crystal & space group & case & measured & method & remark & highest phonon wavenumber at q = 0 (without LO–TO splitting) [cm-1] \\
\hline
trigonal Al$_{3}$PAs$_{2}$ & P3m1, No. 156 & biaxially strained by +1.5% in the (0001) plane, cell otherwise fixed & - & DFT-PBEsol & without LO-TO splitting & 415 \\
monoclinic GeHf$_{5}$N$_{8}$ & Pm, No. 6 & - & - & SevenNet-0 (machine-learned potential) & without LO-TO splitting & 769 \\
SnSiGe2 & I-42d & - & - & DFT-PBEsol & without LO-TO splitting & 390 \\
trigonal AlGa$_{2}$N$_{3}$ & P$\bar{3}$m1, No. 164 & - & - & DFT-PBE & without LO-TO splitting & 676 \\
hexagonal La$_{2}$O$_{3}$ & P6/mmm, No. 191 & relaxed from P321 & La2O3 (P-3m1): highest zone-centre phonon = 408 cm⁻¹ (single crystal, Raman spectroscopy) & DFT-PBE & without LO-TO splitting & 554 \\
BaSrAl8 & Cmmm & +1.6% uniaxial strain along [100], other dimensions held & - & SevenNet-0 (machine-learned potential) & without LO-TO splitting & 287 \\
melilite-type La$_{2}$Si$_{3}$N$_{4}$O$_{3}$ & - & - & - & DFT-PBE & without LO-TO splitting & 986 \\
orthorhombic Hf$_{3}$ZrCP$_{3}$ & Amm2, No. 38 & - & - & PET-OMAD-S (machine-learned potential) & without LO-TO splitting & 504 \\